First-principles data

At the DFT (r2SCAN) level, Cd3HgS2Te2 (space group P3m1) (6 GPa) (remark: without LO-TO splitting) shows a highest-frequency Γ mode without LO–TO splitting of 308 cm^-1.
According to DFT (r2SCAN), Sr2ZnN2 (space group C2/m) (remark: without LO-TO splitting) has a highest-frequency Γ mode without LO–TO splitting of 577 cm^-1.
According to HSE03, RbLiHgF6 (space group P312) (remark: without LO-TO splitting) has a highest-frequency Γ mode without LO–TO splitting of 465 cm^-1.
According to hybrid DFT (HSE06), Mg4AuIn (space group I422) (remark: without LO-TO splitting) has a highest-frequency Γ mode without LO–TO splitting of 260 cm^-1.
At the vdW-DF3-opt1 level, LaInCN2O2 (space group P3m1) (remark: without LO-TO splitting) shows a highest-frequency Γ mode without LO–TO splitting of 2052 cm^-1.
According to DFT (LDA), SiSeH2 (space group Cm) (cell parameters taken from SiSH2) (remark: doubtful: the cell may not be fully relaxed; without LO-TO splitting) has a highest-frequency Γ mode without LO–TO splitting of 3987 cm^-1.
According to DFT (r2SCAN), Mg2HgZnTe4 (space group Pmm2) ((100)-plane biaxial strain: +1.6%) (remark: without LO-TO splitting) has a highest-frequency Γ mode without LO–TO splitting of 257 cm^-1.
According to DFT (r2SCAN), Cd3Te2Cl2 (space group I213) (remark: without LO-TO splitting) has a highest-frequency Γ mode without LO–TO splitting of 193 cm^-1.
According to vdW-DF2, FeGa (space group Cmcm) (remark: not the ground state; without LO-TO splitting) has a highest-frequency Γ mode without LO–TO splitting of 252 cm^-1.
At the DFT-PBEsol level, Hf2ZrTiO8 (space group Cmm2) ((001)-plane biaxial strain: -2.4%) (remark: without LO-TO splitting) shows a highest-frequency Γ mode without LO–TO splitting of 832 cm^-1.
At the DFT (r2SCAN) level, Co2C (space group Pnnm) ((001)-plane biaxial strain: -1.5%) (remark: without LO-TO splitting) shows a highest-frequency Γ mode without LO–TO splitting of 718 cm^-1.
At the DFT (r2SCAN) level, Na2ThP2 (space group P-3m1) (remark: without LO-TO splitting) shows a highest-frequency Γ mode without LO–TO splitting of 268 cm^-1.
Experimentally, unstrained BiVO4 (monoclinic scheelite (clinobisvanite), C2/c) has a highest zone-centre phonon of 826 cm⁻¹ (powder, Raman spectroscopy). At the DFT (r2SCAN) level, tetragonal scheelite BiVO4 ((110)-plane biaxial strain: +1.5%) (remark: without LO-TO splitting) shows a highest-frequency Γ mode without LO–TO splitting of 826 cm^-1.
According to PET-OMAD-S (machine-learned potential), IrRhPt10 (space group I4/mmm) (remark: without LO-TO splitting) has a highest-frequency Γ mode without LO–TO splitting of 211 cm^-1.
According to DFT (r2SCAN), HfNb2O7 (space group Pa-3) (remark: without LO-TO splitting) has a highest-frequency Γ mode without LO–TO splitting of 998 cm^-1.
At the hybrid DFT (HSE06) level, BaSc2As2 (space group I4/mmm) (remark: without LO-TO splitting) shows a highest-frequency Γ mode without LO–TO splitting of 298 cm^-1.
According to DFT-PBEsol, ScHf2Rh3 (space group P4/mmm) (remark: without LO-TO splitting) has a highest-frequency Γ mode without LO–TO splitting of 239 cm^-1.
According to DFT (LDA), Pb3SnS2Se2 (space group Cmmm) (remark: without LO-TO splitting) has a highest-frequency Γ mode without LO–TO splitting of 218 cm^-1.
According to PET-OMat-S (machine-learned potential), NiCo (space group Pm-3m) (remark: without LO-TO splitting) has a highest-frequency Γ mode without LO–TO splitting of 230 cm^-1.
According to optB88-vdW, WGe2 (space group I4/mmm) (-1% [110] uniaxial strain) (remark: without LO-TO splitting) has a highest-frequency Γ mode without LO–TO splitting of 250 cm^-1.
At the DFT (r2SCAN) level, Al2BP2As (space group I-4m2) (+1% [100] uniaxial strain) (remark: without LO-TO splitting) shows a highest-frequency Γ mode without LO–TO splitting of 635 cm^-1.
At the DFT (r2SCAN) level, CsIn3Br4 (space group Cmmm) (cell parameters taken from TlIn3Br4) (remark: without LO-TO splitting) shows a highest-frequency Γ mode without LO–TO splitting of 109 cm^-1.
At the GFN1-xTB (tight binding) level, SnSi4Ge2C (space group Cm) (remark: without LO-TO splitting) shows a highest-frequency Γ mode without LO–TO splitting of 620 cm^-1.
At the rVV10 level, ZrSnSe4 (space group P2/m) (remark: without LO-TO splitting) shows a highest-frequency Γ mode without LO–TO splitting of 227 cm^-1.